First-principles data

B<sub>4</sub>SbP<sub>3</sub> in No. 215 by PBEsol+D3(BJ) → electron effective mass 0.29 electron masses
L12 TaCo3 in Pm-3m, +2% uniaxial strain along [001] by r²SCAN → volume 11.8 Å³ per atom; vs experiment: unstrained TaCo3 (Pm-3m): volume 12.36 Å³/atom (diffraction)
ordered InSb<sub>0.75</sub>P<sub>0.25</sub> in No. 215 by PBEsol → bulk modulus 47 GPa
K2Te in Fm-3m, -2% biaxial strain in the (001) plane by HSE06 → calculated smallest direct gap 3.031 eV